{"formula": "La2CCl2", "sg": "P-3m1", "xc": "HSE06+D3(BJ)", "atomic volume [Å³/atom]": 24.9}
{"formula": "rhombohedral CSi5", "sg": "R32", "xc": "GFN1-xTB (tight binding)", "elastic stiffness c44 [GPa]": 46.14, "isotropic Poisson ratio (VRH)": 0.281, "calculated Vickers hardness (empirical relation) [GPa]": 8.114, "polycrystalline longitudinal elastic wave velocity v_l [km/s]": 8.575, "transverse acoustic velocity v_T in polycrystalline form [km/s]": 4.729, "Debye characteristic temperature from elastic data [K]": 603.7}
{"formula": "Li2RuO3", "sg": "Immm", "xc": "MACE-MPA-0 (machine-learned potential)", "Hill-averaged shear modulus G_H [GPa]": 54.13, "isotropic Young's modulus in the Voigt–Reuss–Hill (VRH) scheme [GPa]": 140.4, "isotropic Poisson ratio (VRH)": 0.297, "polycrystalline longitudinal elastic wave velocity v_l [km/s]": 6.155, "transverse acoustic velocity v_T in polycrystalline form [km/s]": 3.308, "Debye characteristic temperature from elastic data [K]": 526.4}
{"formula": "monoclinic CsTaAs2O8", "sg": "C2/m", "case": "-0.5% (010) biaxial strain", "xc": "GGA-PBEsol", "remark": "doubtful", "hole effective mass (harmonic mean over directions) [m_e]": 4.469}
{"formula": "monoclinic lithium iron iodide LiFeI4", "sg": "P2/m", "case": "opposite spins on successive (100) layers", "xc": "r2SCAN+rVV10", "atomic volume [Å³/atom]": 31.9}
{"formula": "orthorhombic Fe-Al-Ga compound Fe14AlGa", "sg": "Cmmm", "xc": "WC", "net magnetization [Bohr magnetons per atom]": 1.76}
{"formula": "orthorhombic scandium sodium tin sulfide ScNaSnS4", "sg": "Imma", "xc": "HSE", "ΔH_f [eV/atom]": -1.24}
{"formula": "Au5Sn", "sg": "R32", "case": "-4.5% biaxial strain in the (11-20) plane, other dimensions held", "xc": "PET-MAD-S 1.6 (machine-learned potential)", "energy relative to the unstrained structure [meV/atom]": 58.80, "half-trace of the in-plane stress tensor (compression negative) [GPa]": -12.65}
{"formula": "hexagonal VTe2 (vanadium ditelluride)", "sg": "P6_3mc", "case": "+2.25% (0001) biaxial strain", "xc": "DFT-LDA", "average DOS within approximately ±0.2 eV of the Fermi level [states/eV per atom]": 0.831, "spin polarisation near the Fermi level [%]": -2.30, "largest atomic spin magnetic moment [μ_B]": 0.538}
{"formula": "monoclinic palladium cobalt nickel germanide PdCo2NiGe4", "sg": "Pm", "xc": "GGA-PBEsol", "calculated E_gap [eV]": 0.00}
{"formula": "L10 FeNi", "sg": "P4/mmm", "case": "at 8 GPa", "xc": "r²SCAN", "net magnetization [Bohr magnetons per atom]": 1.72, "observed": "FeNi (alloy, Fm-3m) at ambient pressure: saturation moment per atom = 1.64 μB (magnetic induction)"}
{"formula": "trigonal Rh-Ni-Fe compound Rh4NiFe5", "sg": "P3m1", "xc": "GGA-PBEsol", "average DOS within approximately ±0.2 eV of the Fermi level [states/eV per atom]": 1.521, "spin polarisation near the Fermi level [%]": 5.06, "largest atomic spin magnetic moment [μ_B]": 2.654}
{"formula": "orthorhombic C2H6O2S", "sg": "Cmcm", "xc": "DD-r2SCANH", "calculated E_gap [eV]": 10.57}
{"formula": "rhombohedral In2Al3N3P2", "sg": "R3m", "case": "uniaxial [0001] strain of +3%", "xc": "SCAN+rVV10", "calculated E_gap [eV]": 0.00}
{"formula": "Rb3SbBr6", "sg": "Fm-3m", "xc": "PET-OMat-S (machine-learned potential)", "ΔH_f [eV/atom]": -1.41}
{"formula": "monoclinic titanium platinum sulfide Ti4PtS10", "sg": "C2/m", "xc": "r2SCAN+rVV10", "avg. NN distance at the Ti site (6 neighbors) [Å]": 2.425}
{"formula": "tetragonal CS2 (carbon disulfide)", "sg": "P4_2/mnm", "case": "P = 4 GPa", "xc": "evGW0@r2SCAN", "calculated minimum direct band gap [eV]": 4.627}
{"formula": "trigonal manganese hafnium antimonide MnHfSb2", "sg": "P-3m1", "xc": "r2SCAN+SOC", "net magnetization [Bohr magnetons per atom]": 1.06}
{"formula": "orthorhombic SnSiO4", "sg": "Pmmm", "xc": "GGA-PBEsol", "atomic volume [Å³/atom]": 10.1}
{"formula": "rhombohedral Cu-Sn compound Cu5Sn", "sg": "R32", "case": "strained +0.75% in shear between [1-100] and [0001]", "xc": "optB88-vdW", "average DOS within approximately ±0.2 eV of the Fermi level [states/eV per atom]": 0.278}
{"formula": "tetragonal V-Rh-Ga compound VRh2Ga", "sg": "I4/mmm", "xc": "MACE-MPA-0 (machine-learned potential)", "ΔH_f [eV/atom]": -0.57}
{"formula": "orthorhombic Ti-Co compound Ti5Co", "sg": "Cmmm", "xc": "PET-OMat-S (machine-learned potential)", "ΔH_f [eV/atom]": -0.12}
{"formula": "tetragonal lanthanum palladium aluminum silicide La2Pd4Al3Si", "sg": "P-4m2", "case": "lattice parameters set to La2Pd4Ga3Si values", "xc": "SevenNet-0 (machine-learned potential)", "Hill-averaged shear modulus G_H [GPa]": 15.05, "isotropic Young's modulus in the Voigt–Reuss–Hill (VRH) scheme [GPa]": 42.93, "elastic stiffness c11 [GPa]": 120.5, "elastic stiffness c12 [GPa]": 72.57, "elastic stiffness c13 [GPa]": 91.64, "elastic stiffness c33 [GPa]": 123.6}
{"formula": "chalcopyrite-type CuPN2", "case": "-0.8% (100) biaxial strain", "xc": "GLLB-SC", "remark": "doubtful", "hole effective mass (harmonic mean over directions) [m_e]": 1.713}